Calculated properties

compound; space group; case; theory; mean atomic volume [Å3/atom]; experiment
cubic Li-Au-Sn compound Li2AuSn; F-43m; at p = 4 GPa; TPSS; 16; Li2AuSn (F-43m) at ambient pressure: volume 16.68 Å³/atom (diffraction)
Mo; -; (001) plane strained biaxially by +1.6%; spline MEAM (force field); 16; unstrained Mo (Im-3m): volume 15.59 Å³/atom (diffraction)